DFT results

SevenNet-0 (machine-learned potential) run on LaCl3 (space group Fm-3m) finished: volume = 22.4 Å³ per atom
r2SCAN+rVV10 run on TiPI (space group P3m1) finished: volume = 24.7 Å³ per atom
DFT (PBEsol) run on wurtzite CdTe (space group P63mc), +1.5% uniaxial strain along [1-100] finished: volume = 34.0 Å³ per atom [observed: unstrained CdTe (F-43m): volume = 34.01 Å³/atom (diffraction)]
DFT-LDA run on YAl3B2N6 (space group Cm) finished: volume = 10.3 Å³ per atom